{"compound": "Cs2TlCeSe4", "space_group": "#10", "method": "HSE06 hybrid DFT", "size of the largest magnetic moment inside any cerium atomic sphere [Bohr magnetons]": 0.99}
{"compound": "Sr2SmCu2TaO8", "space_group": "#123", "method": "HSE06 hybrid DFT", "remark": "4f moments left out", "size of the largest magnetic moment inside any copper atomic sphere [Bohr magnetons]": 0.69}
{"compound": "Ba3AgSb2O9", "space_group": "#164", "method": "HSE06 hybrid DFT", "size of the largest magnetic moment inside any silver atomic sphere [Bohr magnetons]": 0.48}
{"compound": "Sr2FeRuO6", "space_group": "#225", "method": "HSE06 hybrid DFT", "size of the largest magnetic moment inside any iron atomic sphere [Bohr magnetons]": 3.97, "size of the largest magnetic moment inside any ruthenium atomic sphere [Bohr magnetons]": 1.61, "size of the largest magnetic moment inside any oxygen atomic sphere [Bohr magnetons]": 0.18}
{"compound": "CeAsO3", "space_group": "#14", "method": "HSE06 hybrid DFT", "size of the largest magnetic moment inside any cerium atomic sphere [Bohr magnetons]": 0.95}
{"compound": "CsBaTiF6", "space_group": "#74", "method": "HSE06 hybrid DFT", "size of the largest magnetic moment inside any titanium atomic sphere [Bohr magnetons]": 0.71}
{"compound": "CaPd2F11", "space_group": "#140", "method": "HSE06 hybrid DFT", "size of the largest magnetic moment inside any palladium atomic sphere [Bohr magnetons]": 0.19, "size of the largest magnetic moment inside any fluorine atomic sphere [Bohr magnetons]": 0.12}
{"compound": "La4CuZnRh2O12", "space_group": "#2", "method": "HSE06 hybrid DFT", "size of the largest magnetic moment inside any copper atomic sphere [Bohr magnetons]": 0.79, "size of the largest magnetic moment inside any rhodium atomic sphere [Bohr magnetons]": 0.60}
{"compound": "RuI2Cl2", "space_group": "Cmmm", "method": "HSE06 hybrid DFT", "size of the largest magnetic moment inside any ruthenium atomic sphere [Bohr magnetons]": 0.54}
{"compound": "FeV2O4", "space_group": "#15", "method": "HSE06 hybrid DFT", "size of the largest magnetic moment inside any iron atomic sphere [Bohr magnetons]": 3.33, "size of the largest magnetic moment inside any vanadium atomic sphere [Bohr magnetons]": 1.53, "experiment": "FeV2O4 (spinel, Fd-3m): ordered moment 0.85 μB (for V)"}
{"compound": "K2ScV3F12", "space_group": "#166", "method": "HSE06 hybrid DFT", "size of the largest magnetic moment inside any vanadium atomic sphere [Bohr magnetons]": 2.02}
{"compound": "SrLaNiRuO6", "space_group": "#7", "method": "HSE06 hybrid DFT", "size of the largest magnetic moment inside any nickel atomic sphere [Bohr magnetons]": 1.70, "size of the largest magnetic moment inside any ruthenium atomic sphere [Bohr magnetons]": 1.64, "size of the largest magnetic moment inside any oxygen atomic sphere [Bohr magnetons]": 0.15}
{"compound": "YCoFeO5", "space_group": "#14", "method": "HSE06 hybrid DFT", "size of the largest magnetic moment inside any iron atomic sphere [Bohr magnetons]": 3.85, "size of the largest magnetic moment inside any cobalt atomic sphere [Bohr magnetons]": 0.97}
{"compound": "Ag3RuF6", "space_group": "#14", "method": "HSE06 hybrid DFT", "size of the largest magnetic moment inside any ruthenium atomic sphere [Bohr magnetons]": 0.65}
{"compound": "Cs2Cu3F8", "space_group": "#12", "method": "HSE06 hybrid DFT", "size of the largest magnetic moment inside any copper atomic sphere [Bohr magnetons]": 0.83}
{"compound": "AgNiAlF6", "space_group": "#163", "method": "HSE06 hybrid DFT", "size of the largest magnetic moment inside any nickel atomic sphere [Bohr magnetons]": 1.76}
{"compound": "Mn5O9F", "space_group": "#1", "method": "HSE06 hybrid DFT", "size of the largest magnetic moment inside any manganese atomic sphere [Bohr magnetons]": 3.31}
{"compound": "Cu2Fe3P6TeO24", "space_group": "P1", "method": "HSE06 hybrid DFT", "size of the largest magnetic moment inside any iron atomic sphere [Bohr magnetons]": 4.08, "size of the largest magnetic moment inside any copper atomic sphere [Bohr magnetons]": 0.45}
{"compound": "Rb2NaCrO4", "space_group": "#4", "method": "HSE06 hybrid DFT", "size of the largest magnetic moment inside any chromium atomic sphere [Bohr magnetons]": 0.77}
{"compound": "PbFeP2O7", "space_group": "#14", "method": "HSE06 hybrid DFT", "size of the largest magnetic moment inside any iron atomic sphere [Bohr magnetons]": 3.42}
{"compound": "RbCdRuBr6", "space_group": "#5", "method": "HSE06 hybrid DFT", "size of the largest magnetic moment inside any ruthenium atomic sphere [Bohr magnetons]": 0.81}
{"compound": "Rb2LiTiBr6", "space_group": "#12", "method": "HSE06 hybrid DFT", "size of the largest magnetic moment inside any titanium atomic sphere [Bohr magnetons]": 0.86}
{"compound": "SrVO(PO4)", "space_group": "#15", "method": "HSE06 hybrid DFT", "size of the largest magnetic moment inside any vanadium atomic sphere [Bohr magnetons]": 1.47}
{"compound": "NiTi(PO4)2", "space_group": "#11", "method": "HSE06 hybrid DFT", "size of the largest magnetic moment inside any nickel atomic sphere [Bohr magnetons]": 1.72}
{"compound": "Li2CuI4", "space_group": "P-42m", "method": "HSE06 hybrid DFT", "size of the largest magnetic moment inside any copper atomic sphere [Bohr magnetons]": 0.46}
{"compound": "Cs2RhCl6", "space_group": "Fm-3m", "method": "HSE06 hybrid DFT", "size of the largest magnetic moment inside any rhodium atomic sphere [Bohr magnetons]": 0.69}
{"compound": "Li2NiMnTi2O8", "space_group": "#12", "method": "HSE06 hybrid DFT", "size of the largest magnetic moment inside any manganese atomic sphere [Bohr magnetons]": 2.66, "size of the largest magnetic moment inside any nickel atomic sphere [Bohr magnetons]": 1.68}
{"compound": "C7H10CuN2O6", "space_group": "#2", "method": "HSE06 hybrid DFT", "size of the largest magnetic moment inside any copper atomic sphere [Bohr magnetons]": 0.73}
{"compound": "Tutton salt Rb2Mn(SO4)2·6H2O", "method": "HSE06 hybrid DFT", "size of the largest magnetic moment inside any manganese atomic sphere [Bohr magnetons]": 4.28}
{"compound": "Ba3BiIr2O9", "space_group": "C2/c", "method": "HSE06 hybrid DFT", "size of the largest magnetic moment inside any iridium atomic sphere [Bohr magnetons]": 0.21, "size of the largest magnetic moment inside any oxygen atomic sphere [Bohr magnetons]": 0.15}
{"compound": "CaLaCrTiO6", "space_group": "Pc", "method": "HSE06 hybrid DFT", "size of the largest magnetic moment inside any chromium atomic sphere [Bohr magnetons]": 2.41}
{"compound": "FeScF6", "space_group": "R-3", "method": "HSE06 hybrid DFT", "size of the largest magnetic moment inside any iron atomic sphere [Bohr magnetons]": 4.15}